Simulation summary

Crystal & Symmetry & Case & Functional & Remark & Result & experiment \\
\hline
tetragonal LaNd₂BiThO₄Te & P4mm & - & HSE06 & 4f moments left out & magnetic moment 0.00 μ_B/atom & - \\
tetragonal V₂Fe₆Co & I4/mmm & - & r2SCAN & - & mass density 7.64 g/cc; ΔE vs. competing phases 14 meV per atom; cohesive energy per atom 4.80 eV per atom; total density of states (TDOS) at EF 0.39 per eV per atom & - \\
tetragonal Ag₂MgGeTe₄ & I-42m & temperature: 300 & r2SCAN+rVV10 & - & κL,c(300 K) from DFT (r2SCAN) + phonon BTE 0.68 W m⁻¹ K⁻¹ & - \\
Zn2AuInTe4 & I-42m & temperature: 600, bands: hse06, carriers: holes, doping: 19 & perturbation theory (r2SCAN) & - & optical dielectric constant (AMSET input) 10.5 & - \\
tetragonal Mn₂Fe₃Ni₃ & P4/mmm & - & r2SCAN & - & B0 166 GPa & - \\
hexagonal Na₃BaCa₃ & P-6m2 & (10-11)-oriented surface & r2SCAN & - & surface energy per unit area 0.38 J/m2 & - \\
tetragonal AgGaSi₂As₄ & I-42m & - & r2SCAN & - & magnetic moment 0.00 μ_B/atom & - \\
CaF2 & Fm-3m & - & r2SCAN & - & V/N 13.4 Å³ per atom & volume 13.58 Å³/atom (diffraction) \\